Calculated properties

| Formula | Symmetry | Case | Method | Remark | Result | measured |
|---|---|---|---|---|---|---|
| IrYH6 | R-3m, No. 166 | - | r2SCAN meta-GGA | - | density 6.97 g/cm³; energy above competing phases 75 meV/atom; cohesive energy 3.61 eV/atom | - |
| Ba13GeO14 | P21/m | gap: HSE06, wavelength: 589, thickness: 500 | r2SCAN meta-GGA | - | calculated Kane energy of the transition across the least direct gap 0.01 eV | - |
| HfNb | Imma | spin-orbit: if heavy | Eliashberg theory (on r²SCAN's linear response, with PBEsol's spin-orbit correction) | - | coherence length without defects in r2SCAN, with any correction for spin-orbit coupling 13 nm; spread of the superconducting gap over the Fermi surface in r2SCAN, with any correction for spin-orbit coupling 28 %; product of λ and the phonons' mean square energy in r2SCAN, with any correction for spin-orbit coupling 238 meV² | - |
| ScSbTe3 | Pnma, No. 62 | - | r²SCAN+rVV10 | - | lattice thermal conductivity along a at 300 K by the Boltzmann equation in r2SCAN 0.78 W/(m K); lattice thermal conductivity along b at 300 K by the Boltzmann equation in r2SCAN 2.17 W/(m K); lattice thermal conductivity along c at 300 K by the Boltzmann equation in r2SCAN 0.44 W/(m K); free path beyond which half of the heat is carried at 300 K by the Boltzmann equation in r2SCAN 13.7 nm; mean lattice thermal conductivity with one isotope of each element at 300 K by the Boltzmann equation in r2SCAN 1.14 W/(m K); share of the heat-carrying phonons' scattering that is by four-phonon collisions at 300 K by the Boltzmann equation in r2SCAN 12.8 % | - |
| Cd2LaNaTe2S2 | R-3m, No. 166 | - | r²SCAN+rVV10 | - | energy of formation -1.28 eV per atom | - |
| SnLa2O | P4/nmm, No. 129 | - | r²SCAN+rVV10 | - | volume 26.3 Å³ per atom | - |
| SnSb2Te4 | P2/m, No. 10 | - | HSE06 hybrid DFT | without spin-orbit coupling | calculated band gap 0.00 eV | - |
| Ga2SbAs | Pmn21, No. 31 | start: HSE06 | G0W0 from HSE06 with spin-orbit coupling | - | calculated band gap 0.82 eV | GaAs0.5Sb0.5 (alloy, F-43m): band gap = 0.81 eV |
| SiO2 | Cc, No. 9 | - | r2SCAN meta-GGA | - | electronic permittivity 2.14; lowest optical vibration at Γ 45 cm⁻¹; highest vibration at Γ, with the longitudinal shift 1277 cm⁻¹; mean frequency of the polar vibrations 540 cm⁻¹ | SiO2 (amorphous): electronic permittivity = 2.1 |
| Ge3SiO8 | Cmmm, No. 65 | temperature: 300 | Boltzmann equation in the hybrid HSE06 | - | mean lattice thermal conductivity at 300 K by the Boltzmann equation in HSE06 39.74 W/(m K); lattice thermal conductivity in its worst direction at 300 K by the Boltzmann equation in HSE06 33.89 W/(m K); ratio of the best direction's lattice thermal conductivity to the worst's at 300 K by the Boltzmann equation in HSE06 1.42; mean width of the phonons, as a share of their frequency, at 300 K by the Boltzmann equation in HSE06 0.79 %; share of the lattice thermal conductivity that is tunnelling between modes at 300 K by the Boltzmann equation in HSE06 1.28 % | - |
| Be2ZnN2 | I4/mmm, No. 139 | - | r²SCANh, of the electrons alone, at long wavelengths | - | birefringence 0.244; refractive index 2.181 | - |
| Ta3TiSr4O12 | P4/mcc, No. 124 | - | r2SCAN meta-GGA | - | calculated band gap 0.00 eV | - |
| TiZrIn4Se10 | P1, No. 1 | (001) surface plane | r²SCAN+rVV10 | - | surface energy 0.30 J/m² | - |
| O1-CoO2 | - | - | r²SCAN+U | - | net moment 0.00 μB per atom | - |
| MgGa5O8 | P4332 | - | r2SCAN meta-GGA | - | contrast of the reflectance between polarisations at 633 nm 0 points; mean ε2 of the transitions between bands from 800 to 2500 nm 0.4; mean absorption of a small sphere in water from 700 to 1350 nm 37.3 μm² per μm³; mean absorption of a small sphere in water from 400 to 700 nm 3.8 μm² per μm³ | - |
| W2NdCsO8 | C2/c, No. 15 | - | r2SCAN meta-GGA | - | shear modulus 46 GPa; Young's modulus 119 GPa | - |
| LaB3O6 | P21/c | (10-1) surface | r2SCAN meta-GGA | - | surface energy 1.06 J/m² | - |
| Al2GaMoNb4 | Fmmm, No. 69 | - | r2SCAN meta-GGA | - | spread of the superconducting gap over the Fermi surface in r2SCAN, with any correction for spin-orbit coupling 27 %; London penetration depth without defects in r2SCAN, with any correction for spin-orbit coupling 103 nm; coherence length without defects in r2SCAN, with any correction for spin-orbit coupling 45 nm; product of λ and the phonons' mean square energy in r2SCAN, with any correction for spin-orbit coupling 250 meV²; logarithmic mean energy of the phonons that couple in r2SCAN, with any correction for spin-orbit coupling 15.9 meV | - |
| AlGaHgGeAs4 | P222, No. 16 | (120) surface plane | r2SCAN meta-GGA | - | surface energy 0.65 J/m² | - |
| W2Nb | I4/mmm, No. 139 | (114) surface plane | r2SCAN meta-GGA | - | work function 3.90 eV | - |
| sphalerite (ZnS) | - | temperature: 300 | Boltzmann equation in PET-MAD, on a structure that the potential relaxed and DFT didn't | - | mean lattice thermal conductivity at 300 K by the Boltzmann equation in a learned potential 44.64 W/(m K); lattice thermal conductivity in its best direction at 300 K by the Boltzmann equation in a learned potential 44.64 W/(m K); lattice thermal conductivity in its worst direction at 300 K by the Boltzmann equation in a learned potential 44.64 W/(m K); ratio of the best direction's lattice thermal conductivity to the worst's at 300 K by the Boltzmann equation in a learned potential 1.00; mean lattice thermal conductivity with one isotope of each element at 300 K by the Boltzmann equation in a learned potential 51.23 W/(m K); mean width of the phonons, as a share of their frequency, at 300 K by the Boltzmann equation in a learned potential 1.84 % | thermal conductivity = 27 W/(m K) (300 K) |
| hexagonal GeSb2Te4 | - | - | HSE06 hybrid DFT | - | calculated band gap 0.52 eV | - |
| CuAu-ordered AlCuS2 | - | carriers: electrons | PBEsol, with HSE06's band energies | - | electron mobility from full matrix elements, along the best axis 570 cm²/(V s); electron mobility in the basal plane, where the crystal is tetragonal, trigonal or hexagonal 560 cm²/(V s); electron mobility along c, where the crystal is tetragonal, trigonal or hexagonal 570 cm²/(V s); weighted electron mobility, the mobility times the density-of-states mass to the power 3/2 76 cm²/(V s); momentum relaxation time of electrons 88 fs; size of the Seebeck coefficient with 10¹⁸ electrons per cm³, by that model 280 μV/K | - |
| GaCdCs3Te4 | P212121, No. 19 | - | HSE06 hybrid DFT | - | net moment 0.00 μB per atom | - |
| LaPbTlSi3O9 | P-1, No. 2 | temperature: 300 | HSE06 hybrid DFT | - | lattice thermal conductivity in HSE06 at 300 K in the best direction 0.87 W/(m K); mean lattice thermal conductivity with one isotope of each element at 300 K by the Boltzmann equation in HSE06 0.78 W/(m K); share of the heat-carrying phonons' scattering that is by four-phonon collisions at 300 K by the Boltzmann equation in HSE06 17.6 %; free path beyond which half of the heat is carried at 300 K by the Boltzmann equation in HSE06 1.7 nm; lattice thermal conductivity along a at 300 K by the Boltzmann equation in HSE06 0.85 W/(m K); lattice thermal conductivity along b at 300 K by the Boltzmann equation in HSE06 0.73 W/(m K) | - |
| Al2MgTe4 | I-4, No. 82 | (100) surface plane | r2SCAN meta-GGA | - | ionization potential 5.63 eV | - |
| Sc2LaBaTlSe2S4 | Cc, No. 9 | temperature: 300 | Boltzmann equation in the hybrid HSE06 | - | mean lattice thermal conductivity at 300 K by the Boltzmann equation in HSE06 0.64 W/(m K); lattice thermal conductivity in its worst direction at 300 K by the Boltzmann equation in HSE06 0.44 W/(m K); ratio of the best direction's lattice thermal conductivity to the worst's at 300 K by the Boltzmann equation in HSE06 2.02; mean width of the phonons, as a share of their frequency, in HSE06 at 300 K 4.0 %; share of the lattice thermal conductivity that is tunnelling between modes in HSE06 at 300 K 39 % | - |
| Be2NiCo | Fm-3m, No. 225 | - | DFT (PBEsol) | - | volume 8.5 Å³ per atom | - |
| Gd2O2Te | I4/mmm, No. 139 | - | r2SCAN meta-GGA | - | density 7.95 g/cm³; energy above competing phases -146 meV/atom; cohesive energy 6.39 eV/atom | - |
| Ga2MgSiAs4 | I-4, No. 82 | (100) surface plane | r²SCAN+rVV10 | - | surface energy 0.94 J/m² | - |
| TiMgB2O6 | R-3, No. 148 | temperature: 300 | Boltzmann equation in PET-MAD, on a structure that the potential relaxed and DFT didn't | - | mean lattice thermal conductivity at 300 K by the Boltzmann equation in a learned potential 10.95 W/(m K); lattice thermal conductivity in its best direction at 300 K by the Boltzmann equation in a learned potential 12.21 W/(m K); lattice thermal conductivity in its worst direction at 300 K by the Boltzmann equation in a learned potential 8.42 W/(m K); ratio of the best direction's lattice thermal conductivity to the worst's at 300 K by the Boltzmann equation in a learned potential 1.45; mean lattice thermal conductivity with one isotope of each element at 300 K by the Boltzmann equation in a learned potential 11.22 W/(m K); mean width of the phonons, as a share of their frequency, at 300 K by the Boltzmann equation in a learned potential 1.14 % | - |
| Pb3GeTe4 | I-43m, No. 217 | - | r²SCAN+rVV10 | without LO-TO splitting | top optical phonon 150 cm⁻¹ | - |